Calculated properties

Task: estimate the PET-OMat-S (machine-learned potential) result for In2Li3 in R-3m.
Answer: formation energy per atom -0.32 eV/atom
Measurements on it find a formation enthalpy of -130.5 kJ/mol (298 K, solution calorimetry in liquid tin).